Calculated properties

HgZnSSe (Pmm2), (001) biaxial strain, ε_∥ = +3%, ε_⊥ = 0 by DFT (r2SCAN) -> mean nearest-neighbour distance 2.492 Å, d_min(Zn–first shell) 2.420 Å, first-shell Zn bond distance (max.) 2.509 Å
ceria (CeO2) (Fm-3m) by MACE-MPA-0 (machine-learned potential) -> volume 13.6 Å3/atom; vs expt.: volume 13.18 Å³/atom (298 K, diffraction)
PbGe₃ (P6₃mc) by RPBE -> electronic density of states near the Fermi level (within about 0.2 eV) 0.158 states/eV per atom
MnSe (P6₃/mmc) by DFT (LDA) (remark: not the ground state) -> electronic density of states near the Fermi level (within about 0.2 eV) 1.031 states/eV per atom, average v_F 2.626 10⁵ m/s, near-E_F spin polarization -40.59 %, largest atomic spin magnetic moment 2.699 μB